HSE06 gives GeTa (space group P2₁3, no. 198) a density of states N(E) averaged over approximately E_F ± 0.4 eV of 0.262 states/eV per atom. HSE06 gives Co₁₁Pd₃ (space group P3m1, no. 156) (remark: doubtful) a heat of formation of -0.19 eV per atom. r²SCAN gives the point defect Y_La (9-fold site) in Ge₃La₂Pt₂ (space group P2₁/m, no. 11) (1 out of 8) a cell length a of 4.396 Å, a lattice parameter b of 7.101 Å, a c-axis length of 9.619 Å, a mean dopant–neighbour distance over the 9 closest atoms of 3.209 Å and a ΔV_atom/V_atom of -0.929 %. HSE06 gives the point defect Li_Nb in cubic Nb₃Sn (1 out of 24) a substitutional energy of 0.46 eV. SevenNet-0+D3(BJ) (machine-learned potential) predicts that the point defect As_S (site 4 of 4) in MoS₄Se₂Te₂W₃ (space group P3m1, no. 156) (1 out of 16) has a substitutional energy of 1.35 eV. r²SCAN+D3(BJ) gives the (100) GaGePt₂Sr surface (space group P4/nmm, no. 129) (8.6 Å thick) a surface energy per unit area of 1.19 J/m2. r²SCAN+SOC predicts that the neutral point defect Ga_Zr in AlGaPt₂Zr₂ (space group P6̄m2, no. 187) (periodic cell with 36 atoms) (remark: doubtful: the cells may differ in a second way, such as a distortion that only some of them made, so their differences needn't come from the stated change) has a density of states N(E) averaged over approximately E_F ± 0.4 eV of 0.563 states/eV per atom. LDA predicts that Nb4WGe3 (space group I4/mcm) (remark: doubtful: it includes the strain energy of another functional's geometry) has a heat of formation of -0.43 eV per atom. r²SCAN predicts that blue gold (AuIn₂) has a density of states N(E) averaged over approximately E_F ± 0.4 eV of 0.306 states/eV per atom. r²SCAN predicts that the point defect Nb_Ta in Ni₃Ta (space group P6₃/mmc, no. 194) (1 out of 6) has a substitutional energy of 0.21 eV. LDA predicts that the neutral point defect v_Te (site 7 of 10) in HfPd₃Te₁₀V (space group P1, no. 1) (30-atom simulation cell, with respect to the elemental phases) (remark: doubtful: it includes the strain energy of another functional's geometry) has a defect formation enthalpy ΔH_f of 1.86 eV. HSE06 gives the point defect Sc_Ti in Au₃Ni₂Ti₃ (space group P6̄2m, no. 189) (1 out of 9) (remark: doubtful: the average over energy may be far from the value at the Fermi level itself, and can even change the other way) a density of states N(E) averaged over approximately E_F ± 0.4 eV of 0.499 states/eV per atom. HSE06+D3(BJ) predicts that Ga₂In₂S₅Te (space group Cm, no. 8) has a median optical excitation energy of 6.079 eV. PET-OMat-S (machine-learned potential) predicts that Ca₅LaN₄ (space group C2/m, no. 12) (remark: without LO-TO splitting) has a highest phonon wavenumber at q = 0 (without LO–TO splitting) of 448 cm-1. HSEsol predicts that the (110) surface of MoPt3 (space group Pmmm) (4.5 Å film) (remark: doubtful: it includes the strain energy of another functional's geometry) has a surface energy per unit area of 2.11 J/m2. Experimentally, bulk CoTi2 (Fd-3m) has a band gap of 0 eV (a metal, no gap). r²SCAN gives the (100) CoTi₂ surface (space group I4/mcm, no. 140) (11.6 Å thick) a theoretical band-gap energy of 0.00 eV. HSE06+D3(BJ) predicts that a free-standing 2D crystal of Sb₂Sc₂Se₃Te₃ (space group Cm, no. 8) (1 monolayer) (remark: doubtful) has an ionization potential of 5.26 eV. HSEsol+SOC predicts that the (112̄0) Br₆CsPbTl surface (space group P312, no. 149) (15.1 Å thick) has an ionization potential of 7.26 eV. r²SCAN gives the (100) Sn₂SrZn₂ surface (space group P2₁/m, no. 11) (4.7 Å thick) an E_vac − E_F of 3.79 eV. HISS predicts that CdHg₂Se₃ (space group Cc, no. 9) has a theoretical minimum direct band gap of 0.692 eV. PET-OMAD-S (machine-learned potential) predicts that Ag₄InSc₅ (space group P4/mmm, no. 123) has a bulk modulus of 82 GPa. PBEsol predicts that the neutral point defect Al_Ni in AlNiTi₂ (space group I4/mmm, no. 139) (32-atom simulation cell, with respect to the elemental phases) (remark: doubtful: it relaxed to a cell whose proportions differ from the given one's by over 8%) has a defect formation enthalpy ΔH_f of 0.84 eV. PBEsol predicts that the (110) surface of TiRh5Ga4 (space group P4/mmm) (4.2 Å film) has an E_vac − E_F of 4.69 eV. r²SCAN gives the (311) IrSn₂ surface (space group Fm3̄m, no. 225) (3.8 Å thick) an E_vac − E_F of 4.30 eV.